Calculated properties

We ran DFT-PBE on GaCr2SmC in Cmcm, orthorhombic and found that its lattice parameter a is 3.710 Å, its b is 10.58 Å and its lattice parameter c is 7.644 Å.
When PbSiGe2 in P1, triclinic is calculated with DFT-r2SCAN, the lattice parameter a is 4.154 Å, the b is 7.220 Å, the lattice parameter c is 7.328 Å, the theoretical density is 6.086 g/cm^3 and the average nearest-neighbor distance is 2.484 Å.
We ran DFT-r2SCAN on Cd3SeTe2 in C222, orthorhombic ((100) biaxial strain, ε = -3%) and found that its lattice parameter a is 4.686 Å, its b is 7.384 Å, its lattice parameter c is 9.958 Å, its theoretical density is 6.471 g/cm^3, its average nearest-neighbor distance is 2.752 Å and its shortest Se–neighbor distance in the first coordination shell is 2.693 Å.
When lanthanum silver oxysulfide in P4/nmm, tetragonal is calculated with DFT-PBEsol, the lattice parameter a is 4.033 Å, the lattice parameter c is 8.848 Å, the theoretical density is 6.804 g/cm^3 and the average nearest-neighbor distance is 2.499 Å. In the lab, LaAgOS (P4/nmm) shows a = 4.05, c = 9.039 Å (single crystal, single-crystal X-ray diffraction) and a density of 6.3 g/cm³ (directly measured, not from X-ray cell, measured density).
When HfTi2CN2 in P3m1, trigonal is calculated with DFT-PBE, the lattice parameter a is 3.115 Å, the lattice parameter c is 7.574 Å, the theoretical density is 8.197 g/cm^3, the average nearest-neighbor distance is 2.174 Å, the shortest C–neighbor distance in the first coordination shell is 2.171 Å and the longest C–X distance (X = first-shell neighbor) is 2.242 Å.
When sibirskite (CaHBO3) is calculated with DFT-PBE, the lattice parameter a is 3.595 Å, the b is 9.598 Å, the lattice parameter c is 8.197 Å, the theoretical density is 2.524 g/cm^3, the average nearest-neighbor distance is 1.419 Å and the conventional unit cell angle β is 111.7 °. As measured, it has a = 3.567 Å (X-ray diffraction, on the paper's own axes).
We ran r2SCAN+rVV10 on lead bromide in Cmce, orthorhombic ((001) biaxial strain, ε = +2%) and found that its lattice parameter a is 4.548 Å, its b is 7.676 Å, its lattice parameter c is 12.59 Å, its theoretical density is 5.547 g/cm^3, its average nearest-neighbor distance is 3.049 Å and its shortest Br–neighbor distance in the first coordination shell is 3.049 Å. Measurements on unstrained PbBr2 (Pnma) find a density of 6.7 g/cm³.
We ran DFT-PBEsol on ZnMgTe2 in P-4m2, tetragonal ((001) biaxial strain, ε = +3%) and found that its lattice parameter a is 4.533 Å, its lattice parameter c is 6.088 Å, its theoretical density is 4.579 g/cm^3, its average nearest-neighbor distance is 2.704 Å, its shortest Zn–neighbor distance in the first coordination shell is 2.676 Å and its longest Zn–X distance (X = first-shell neighbor) is 2.676 Å.